First-principles data

compound; space group; functional; result; lab value
Mg3As2; P42/nmc; r2SCAN+rVV10; average volume per atom 23.5 Å3/atom; Mg3As2 (Pn-3m): volume 22.70 Å³/atom (diffraction)
CsSb2I7; Fmm2, No. 42; r2SCAN meta-GGA; electronic dielectric constant 7.42; -